Calculated properties

With r²SCAN, we obtain for LiMgLa2Ir2Si4 in C222 a density of 7.330 g/cm³, a mean distance to the nearest neighbour of 2.600 Å, a lattice constant a of 5.914 Å, a lattice constant b of 10.43 Å, a lattice constant c of 5.921 Å and a mean distance from the Ir site to its 4 nearest neighbours of 2.489 Å.
With r²SCAN+D3(BJ), we obtain for α-UH2O4 (ε_biax = +3% in the (100) plane) a volume of 11 Å³/atom. In the lab, unstrained UH2O4 (Pbca) shows a volume of 12.59 Å³/atom (diffraction).
Calculations on Ti3WO8 in #71 with PBEsol yield a density of states within about 0.4 eV of the Fermi level of 0.519 states/eV per atom, a spin polarisation near the Fermi level of 13.50 % and a largest spin moment on one atom of 0.314 μB.
Calculations on Au5Ag4Sn in P3m1 with HISS yield a density of states within about 0.2 eV of the Fermi level of 0.221 states/eV per atom.
Calculations on CuPd2Zr in #139 with MS2 yield a density of states within about 0.2 eV of the Fermi level of 0.392 states/eV per atom and a mean Fermi velocity of 5.169 10⁵ m/s.
Calculations on AlGa2Ni6 in #12 with HSEsol yield a density of states within about 0.2 eV of the Fermi level of 0.409 states/eV per atom.
With WC, we obtain for Ta5C3As2 in #166 (lattice parameters set to Ta5C3P2 values) a density of states within about 0.2 eV of the Fermi level of 0.387 states/eV per atom.
With HSE06+D3(BJ), we obtain for C2N4O4Se3 in #15 (lattice parameters set to C2N4O4S3 values) a calculated band gap of 1.7 eV.
Calculations on WTa7 in #65 with r²SCAN yield a lattice constant a of 6.578 Å, a lattice constant b of 13.18 Å, a lattice constant c of 3.285 Å, a density of 16.92 g/cm³, a mean distance to the nearest neighbour of 2.827 Å and a shortest distance from W to its first shell of neighbours of 2.805 Å.
Calculations on Ca6SO2F6 in P-31m with DD-RSH-CAM yield a calculated band gap of 7.9 eV.
With HSE12, we obtain for Sb3Se4 in #166 a density of states within about 0.2 eV of the Fermi level of 0.315 states/eV per atom.
Calculations on SnMg6SiNF in #216 with PBEsol yield a volume of 16 Å³/atom.
With r²SCAN, we obtain for Al4Co2TaTi in #25 (ε_biax = -0.75% in the (010) plane) a lattice constant a of 2.866 Å, a lattice constant b of 4.342 Å, a lattice constant c of 8.901 Å, a density of 6.816 g/cm³, a mean distance to the nearest neighbour of 2.491 Å and a shortest distance from Al to its first shell of neighbours of 2.406 Å.
With PBEsol, we obtain for Ru3Ir in #221 a volume of 14 Å³/atom.
Calculations on In5AlP3Sb3 in Amm2 with AM05 yield a calculated band gap of 0.0 eV.
With SevenNet-0 (machine-learned potential), we obtain for Mg3Pt3Zn2 in Immm a shear modulus (Hill average) of 26.66 GPa, a Young's modulus (Hill average) of 74.37 GPa, a Poisson's ratio (Hill average) of 0.395, a longitudinal speed of sound in a polycrystal of 3.826 km/s, a transverse speed of sound in a polycrystal of 1.594 km/s and an elastic Debye temperature of 214.8 K.